HSE06 gives orthorhombic bismuth metasilicate (Cmc2$_{1}$) (-3% [100] uniaxial strain, lateral dimensions fixed) a theoretical lowest direct bandgap of 3.894 eV.
HSE06 gives Cs2Na2HgSb2 (R-3m) (on the lattice of Cs2Na2HgAs2) a theoretical lowest direct bandgap of 1.655 eV.
LC-ωPBE predicts that In6NP2As3 (P3m1) (+2% biaxial strain in the (0001) plane) has a theoretical lowest direct bandgap of 3.953 eV, an energy relative to the unstrained structure of 9.954 meV per atom and an average in-plane stress (tensile positive) of 3.257 GPa.
r2SCAN predicts that Ba$_{3}$Lu$_{4}$O$_{9}$ (R3) (-0.75% uniaxial strain parallel to [1-100]) has a theoretical lowest direct bandgap of 3.959 eV. Experiment gives unstrained Ba3Lu4O9 (R3) a band gap of 5.64 eV (powder, diffuse reflectance).
HSE06 gives BaSrCa$_{2}$Bi$_{2}$O (I4mm) a theoretical lowest direct bandgap of 1.167 eV.
HSE06 gives ZnPbP$_{2}$ (I-42d) (under biaxial strain of +3% in the (001) plane) a theoretical lowest direct bandgap of 0.313 eV, an energy relative to the unstrained structure of 13.16 meV per atom and an average in-plane stress (tensile positive) of 2.964 GPa.
HSE06 gives CaTe (Pmmn) a theoretical lowest direct bandgap of 3.747 eV.
TASK predicts that Bi$_{3}$SbS$_{4}$Br$_{4}$ (P1) has a theoretical lowest direct bandgap of 2.524 eV.
PBE0-1/3 gives CaHg$_{2}$Zn$_{2}$Te$_{5}$ (R3m) a theoretical lowest direct bandgap of 2.150 eV.
HSE12s gives Ca$_{2}$CdBi$_{2}$ (Cmc2$_{1}$) (same cell size and shape as Sr$_{2}$CdBi$_{2}$) a theoretical lowest direct bandgap of 0.352 eV.
r2SCAN gives Zn$_{4}$SSe$_{3}$ (P3m1) (pressurized to 4.5 GPa) a theoretical lowest direct bandgap of 2.199 eV.
HISS gives Fr$_{5}$CuO$_{2}$Te (P4/mmm) (under biaxial strain of -2% in the (110) plane) a theoretical lowest direct bandgap of 1.986 eV.
HSE06+D3 predicts that CNH6F (R3m) (+1% biaxial strain in the (0001) plane) has a theoretical lowest direct bandgap of 8.463 eV, an energy relative to the unstrained structure of 0.133 meV per atom and an average in-plane stress (tensile positive) of 0.460 GPa.
SCAN0 gives Cs$_{2}$Ag$_{2}$SeTe (P4mm) a theoretical lowest direct bandgap of 2.581 eV.
GLLB-SC predicts that Mg$_{2}$PbZnSe$_{4}$ (I-42m) has a theoretical lowest direct bandgap of 3.416 eV.
PBEsol+SOC predicts that TiNH (F-43m) has a theoretical lowest direct bandgap of 0.427 eV.